formula	symmetry	method	volume [Å³/atom]	measured
Al1 Mo1 Ti2	P4/mmm, tetragonal	DFT-PBE	16.2	-
O6 Pb1 Sn5	P4mm, tetragonal	DFT-HSE06	18.8	-
Cd1 Cs2 I4	I-42m, tetragonal	HSEsol	49.1	Cd1 Cs2 I4 (P21/m): volume = 48.51 Å³/atom (diffraction)
Br4 Cr1 V1	C2/c, monoclinic	r2SCAN+U+rVV10	26.0	-
Cs1 Sn2 Te6 Tl1	P1, triclinic	HSEsol	39.0	-
Ag1 Al1 O6 Si2	C2/c, monoclinic	DFT-PBE	10.8	-
Ba2 Nb1 Rh1 Se6	P-3m1, trigonal	DFT-r2SCAN	26.4	-
Ba1 O1 Se1 Sr1	P4/nmm, tetragonal	DFT-r2SCAN	27.1	-
Mn15 Ni8 Si6	Fm-3m, cubic	r2SCAN+rVV10	12.5	-
CuU3N6	P21/m	DFT-r2SCAN	12.5	-
Cd1 F6 Zr1	R-3, rhombohedral	r2SCAN+U	17.4	-
Cl6 Cs2 Hg1 Mn1	Fm-3m, cubic	r2SCAN+rVV10	27.6	-
Ag1 As1 Hg1 S3	Cc, monoclinic	DFT-r2SCAN	22.7	volume = 21.86 Å³/atom (diffraction)
F2 H1 Na1	R-3m, rhombohedral	r2SCAN+rVV10	11.4	volume = 11.98 Å³/atom (diffraction)
Na1 Nb2 O4	F-43m, cubic	DFT-r2SCAN	12.4	-
Ag1 Cs2 P1	Cmcm, orthorhombic	DFT-HSE06	35.7	-